We ran PBE0@PBE on β-lutetium disilicate and found that its calculated E$_{gap}$ is 7.42 eV. Measurements on it find an optical gap of 7.15 eV (10 K, exciton peak in synchrotron VUV luminescence excitation). When GePb$_2$C$_2$Sn (space group No. 156) is calculated with MACE-MPA-0 (machine-learned potential) (remark: doubtful: it relaxed to a cell whose proportions differ from the given one's by over 8%), the ΔH$_f$ is 0.95 eV atom⁻¹.